hexagonal Hg in P6/mmm | SevenNet-l3i5 (machine-learned potential) (remark: doubtful: it relaxed to a cell whose proportions differ from the given one's by over 8%) | atomic volume 30 Å³ per atom; vs measured: Hg (P21/c): volume = 45.13 Å³/atom (diffraction)